When the (100) surface plane of CdMnTe2 (cadmium manganese telluride) (space group Pmn2_1) (6.9 Å thick film) is calculated with PBE+U (remark: not the ground state), the magnetization M is 1.25 μB/atom.

We ran GGA-PBEsol on a Cd-on-Li substitution (Cd_Li) (11-fold site) in Li2Si (lithium silicide) (space group R-3m) (1-in-16 replacement) and found that its unit-cell edge length a is 4.351 Å, its cell length c is 18.27 Å, its ⟨dNN⟩ (dopant site, 11-fold coordination) is 2.893 Å and its change in cell volume per atom is -0.033 %.

When K2AgSbCl6 (space group Fm-3m) is calculated with GGA-PBEsol, the calculated band gap Eg is 1.08 eV.

When a sheet of orthorhombic SiP2 (space group Pbam) (2 layers) is calculated with HSE06@PBE, the calculated band gap Eg is 2.06 eV. Experiment gives bulk SiP2 (Pbam) an optical gap of 1.89 eV (300 K, optical absorption).

When the (110) surface plane of CdO (cadmium oxide) (space group Fm-3m) (9.9 Å thick film) is calculated with BLYP (remark: doubtful), the workfunction is 4.86 eV.

When a neutral Lu-site vacancy (V_Lu) in LuAsO4 (space group I4_1/amd) (48 atoms per supercell) is calculated with HSE03, the calculated largest eigenvalue gap in the neighborhood of the Fermi level is 4.787 eV, the calculated energy of the lowest unoccupied state relative to the highest occupied state is 0.179 eV, the net spin magnetisation per cell is 3 Bohr magnetons and the maximum spin magnetic moment on a single atom is 0.309 Bohr magnetons.

When a (001) film of WMo (about 13 Å thick ({110} on the underlying cubic axes), with Ta for the outermost Mo) is calculated with GGA-PBEsol, the average nearest-neighbor distance ⟨dNN⟩ is 2.692 Å and the vertical height h between the lowest and highest atoms is 11.25 Å.

When a film, in (010) orientation, of Cu2Al3 intermetallic (~9 Å slab cut parallel to the {331} planes of the cubic parent structure) is calculated with r²SCAN, the calculated band gap Eg is 0.00 eV.

We ran rSCAN on α-MnSO4 (remark: doubtful: it includes the strain energy of another functional's geometry) and found that its formation energy is -1.70 eV per atom. Experimentally, MnSO4 (Cmcm) has a formation enthalpy of -1047 kJ/mol (298 K).

When neutral interstitial C (C_i) in TaGe2 (tantalum germanide) (space group P3_212) (27 atoms per supercell) is calculated with vdW-DF-cx, the mean density of states in a window of roughly ±0.4 eV centred on EF is 0.321 states/eV per atom.

We ran r²SCAN on α-TeO2 (space group P41212) and found that its unit-cell edge length a is 4.834 Å and its cell length c is 7.670 Å. As measured, TeO2 (P41212) has a = 4.79 Å (α (paratellurite), single crystal).

We ran GGA-PBEsol on Ga3NAs2(100) surface (space group Imm2) (3.7 Å thick film) and found that its calculated band gap Eg is 1.89 eV.

We ran GGA-PBEsol on the (100) surface of In2BSb3 (space group Imm2) (6.3 Å film) (remark: doubtful: the gap is so narrow that the bands may be crossed or inverted) and found that its calculated lowest direct bandgap is 0.192 eV.

We ran r²SCAN on MnP-type IrSi(100) surface (space group Pnma) (11.1 Å thick film) and found that its workfunction is 5.02 eV. Experiment gives IrSi (Pnma) a work function of 5.08 eV (photoemission in UHV).

We ran HSE06@PBE on the (0001) surface plane of quartz (SiO2) (space group P3_221) (12.7 Å thick film) and found that its E_vac − E_VBM is 9.73 eV. In experiments on SiO2 (amorphous), the ionisation energy is 9.4 eV.

When the (11-20) surface of InGaPSb (space group R3m) (4.3 Å film) is calculated with GGA-PBE, the electron affinity (EA) is 3.67 eV.

When SnGeO4(110) surface (space group I4_1md) (4.7 Å thick film) is calculated with rigid-ion Morse (force field), the surface formation energy is 1.96 J/m².

When a neutral B-on-P antisite in AlBNP (space group P-6m2) (48-atom cell, from the pure elements) is calculated with PBE+D3(BJ), the formation energy is 2.23 eV.

When monoclinic AlGaO3 (space group C2/m) is calculated with GGA-PBEsol, the mass density is 4.758 g/cm³, the average nearest-neighbor distance ⟨dNN⟩ is 1.808 Å, the unit-cell edge length a is 12.11 Å, the lattice constant b is 3.000 Å, the cell length c is 5.718 Å and the cell angle beta (conventional cell) is 103.5 °.

When GeSe2(110) surface (space group Pa-3) (4.8 Å thick film) is calculated with GGA-PBEsol, the surface formation energy is 0.21 J/m².

When TiNb3C2N2 (space group P-6m2) is calculated with GGA-PBE, the unit-cell edge length a is 3.039 Å and the cell length c is 10.73 Å.

We ran GGA-PBEsol on the (110) surface plane of CoNiAl2 intermetallic (space group P4/mmm) (11.9 Å thick film) and found that its workfunction is 4.87 eV.

We ran GGA-PBE on the (010) surface of TiRe (space group Cmmm) (13.7 Å film) and found that its workfunction is 4.77 eV.

When Zr3TiCo4Sb4 (zirconium titanium cobalt antimonide) (space group P-43m) is calculated with GGA-PBEsol, the orientationally averaged effective hole mass (harmonic average) is 1.317 m₀, the Voigt–Reuss–Hill shear modulus is 84.08 GPa, the E_VRH is 212.7 GPa, the max. Γ phonon freq. (computed cell) is 269.9 cm⁻¹, the mixing energy relative to TiCoSb and ZrCoSb in the F-43m structure is 12.58 meV per atom and the VRH Poisson's ratio is 0.265.

We ran PW91 on Tl3AsSeS2 (space group Cm) (remark: doubtful: it includes the strain energy of another functional's geometry) and found that its mixing energy relative to Tl3AsSe3 and Tl3AsS3 in the R3m structure is 3.007 meV per atom.

We ran GGA-PBEsol on the (11-20) surface plane of CaCuP (calcium copper phosphide) (space group P6_3/mmc) (4.0 Å thick film) and found that its surface formation energy is 1.21 J/m².

When B2 PdAl(110) surface (10.9 Å thick film) is calculated with r²SCAN, the workfunction is 4.88 eV.

We ran SevenNet-0 (machine-learned potential) on Ag substituting for Ca in Ca2ZnP2 (space group I4/mmm) (1 in 10) and found that its substitution energy is 3.13 eV.

When a neutral P-on-Sn antisite (P_Sn) in ZnSnAsP (space group Cc) (32 atoms per supercell) is calculated with r²SCAN, the average displacement of first-nearest-neighbor atoms away from the defect site is -0.179 Å and the largest displacement magnitude among host-lattice atoms is 0.246 Å.

We ran rev-vdW-DF2 on a sheet of graphite (C) (space group P63/mmc) (2 layers) and found that its average nearest-neighbor distance ⟨dNN⟩ is 1.423 Å, its vertical height h between the lowest and highest atoms is 3.358 Å and its average layer spacing d_avg is 3.358 Å.

We ran DFT-LDA on a Sb-on-Te substitution (Sb_Te) in CdI2-type ZrTe2 (1-in-18 replacement) and found that its mean density of states in a window of roughly ±0.4 eV centred on EF is 0.347 states/eV per atom.

We ran GGA-PBE on the neutral Ge self-interstitial (Ge_i) in GeSiCSn (space group R3m) (28-atom supercell, referenced to the pure elements) (remark: doubtful: it includes the strain energy of another functional's geometry) and found that its formation energy is 4.29 eV.